rhombohedral NaScS2 (R-3m) / GW (G₀W₀@HSE06) / theoretical band-gap energy: 3.62 eV
Ga5P3As2 (C2), +3.38% shear strain between [010] and [001] / M05-2X (remark: doubtful: the k-points may have missed a band edge, or a crossing of bands) / theoretical band-gap energy: 3.86 eV; vs observed: unstrained GaAs0.4P0.6 (alloy, F-43m): band gap 2.1 eV (300 K)
BaAu2Pb2 (P21/m) / r²SCAN+rVV10 / theoretical band-gap energy: 0.00 eV
Cs2SeO3 (P321) / HSEsol / theoretical band-gap energy: 5.41 eV
GeSe2 (I-42d), at 2 GPa / mBJ / theoretical band-gap energy: 2.11 eV; vs observed: GeSe2 (amorphous) at ambient pressure: optical gap 2.1 eV (298 K)
trigonal HfPtS3Te (P3m1) / rev-vdW-DF2 (remark: doubtful: the gap is so narrow that the bands may be crossed or inverted) / theoretical band-gap energy: 0.14 eV
hexagonal CoNi2InSb (P-6m2), uniaxial [1-100] strain of +0.75% / PBEsol+DMFT / theoretical band-gap energy: 0.00 eV
tetragonal Sn4ZnSe5 (I4) / GGA-PBEsol / theoretical band-gap energy: 0.00 eV
tetragonal ordered Hf0.5Zr0.5O2 (P-4m2) / GW (G₀W₀@PBE) / theoretical band-gap energy: 5.88 eV
monoclinic Sn8TeO7 (Cm) / SOGGA / theoretical band-gap energy: 0.90 eV
hexagonal Ti4GaSn (P-6m2), (0001)-plane biaxial strain: +1% / SCAN / theoretical band-gap energy: 0.00 eV
rhombohedral ordered Mg0.5Zn0.5Bi2Se4 (R3m), fixed MgZnIn4Se8 cell / HSE / theoretical band-gap energy: 0.56 eV